Formula	Symmetry	Case	Theory	Remark	Result	lab value
In$_2$GaAlO$_6$	P-6m2, No. 187	Ge on the Al site, sublattice concentration 1/4	PBEsol	-	substitution energy 4.46 eV	-
AuSbTe2	R3m	-	PET-OMAD-S (machine-learned potential)	-	isotropic shear modulus μ (Hill approximation) 17.96 GPa; modulus of elasticity (Hill average) 49.32 GPa; c$_{11}$ 87.45 GPa; c$_{12}$ 46.15 GPa; c$_{13}$ 58.46 GPa; c$_{33}$ 83.84 GPa	-
GaSb	P3m1, No. 156	-	PBE	-	a-axis lattice constant 4.383 Å; c-axis lattice parameter 7.230 Å	-
Ge$_2$SSe(010) surface	Cm, No. 8	9.6 Å slab	RPBE	-	calculated smallest direct gap 0.793 eV	bulk Ge2SSe (alloy, Pnma): smallest direct gap = 1.38 eV (polarised absorption and photoreflectance)
SnGe4STe4	R3m	(11-20) surface, 4.2 Å film	HSE06	-	electron affinity 3.74 eV	-
YFeNiSi2	I-4m2	(100) surface, 7.7 Å film	PBE	doubtful	DOS near E$_F$ (about ±0.2 eV) 0.768 states/eV per atom	-
ScNbN$_2$Br$_2$	Pmm2, No. 25	-	PBE+D3(BJ)	-	a-axis lattice constant 3.498 Å; unit-cell edge length b 4.008 Å; c-axis lattice parameter 8.501 Å; mass per unit volume 4.538 g/cc; mean NN distance 2.260 Å; mean interlayer distance 8.501 Å	-
Y$_3$Ag$_2$	-	thin film exposing the (100) face, ca. 8 Å thick	PBEsol	-	DOS near E$_F$ (about ±0.2 eV) 1.328 states/eV per atom	-
PbCdSSe(11-20) surface	R3m, No. 160	8.3 Å slab	HSE06	-	calculated band gap E$_g$ 2.42 eV	-
FeCuCo$_2$Mn$_2$Ni$_2$	P4mm, No. 99	-	r2SCAN	doubtful	DOS near E$_F$ (about ±0.4 eV) 0.582 states/eV per atom; degree of spin polarisation around E$_F$ -45.46 %	-
Sr3Hg2	P4/mbm	-	PBE	-	DOS near E$_F$ (about ±0.4 eV) 0.866 states/eV per atom	-
WMo$_3$Se$_8$	Pmm2, No. 25	neutral Se vacancy (site 1 of 4), 24-site supercell	GFN1-xTB (tight binding)	doubtful: it relaxed to a cell whose proportions differ from the given one's by over 8%	calculated HOMO-LUMO energy gap ΔE$_{HL}$ 0.096 eV	-
chalcopyrite AgAlS2	I-42d	(110) surface, 8.0 Å film	PW91	-	ionization potential (IP) 6.13 eV	-
GeSe	-	Al on the Ge site in a sheet, +0.75% in-plane biaxial strain, 1 in 16 substituted	LDA	-	a-axis lattice constant 3.745 Å; unit-cell edge length b 10.16 Å; thickness d from the bottommost to the topmost atom 3.164 Å; ⟨d⟩ from the doped site to its 3 NNs 2.444 Å; ΔA$_{atom}$/A$_{atom}$ 0.000 %	-
Ru(001) surface	Fm-3m, No. 225	9.4 Å slab	PBE	-	surface energy σ 3.08 J/m²	-
SnSiO$_4$(010) surface	Cmmm, No. 65	9.8 Å slab	RPBE	doubtful: it includes the strain energy of another functional's geometry	surface energy σ 0.95 J/m²	-
HfSe$_2$	P2$_1$/c, No. 14	-	HSE06@PBE	-	calculated smallest direct gap 1.823 eV	HfSe2 (1T, P-3m1): smallest direct gap = 2.02 eV (reflectivity)
SnSi$_3$(11-20) surface	P3m1, No. 156	4.1-Å-thick slab passivated with hydrogen	LDA	doubtful: it includes the strain energy of another functional's geometry	excess energy per unit surface area vs. the bulk and free H$_2$ molecules 0.034 J/m²	-
PtNi$_2$CuAl$_6$	P3m1, No. 156	-	PET-OMat-S (machine-learned potential)	-	incompressibility 127 GPa	-
CuTe(110) surface	Fm-3m, No. 225	9.5 Å slab	PBE+D3(BJ)	-	work function 4.47 eV	-
In(101) surface	I4/mmm, No. 139	16.6 Å slab	MS2	-	DOS near E$_F$ (about ±0.2 eV) 0.495 states/eV per atom	-
LaAlGe(110) surface	I4$_1$md, No. 109	6.0 Å slab	PBE	-	work function 3.41 eV	-
RuVO$_4$(010) surface	Cmmm, No. 65	6.6 Å slab	LDA	-	DOS near E$_F$ (about ±0.2 eV) 0.691 states/eV per atom	-
Re$_3$Ni	P6$_3$/mmc, No. 194	-	PBE	-	cell volume per atom 13.8 Å3/atom	-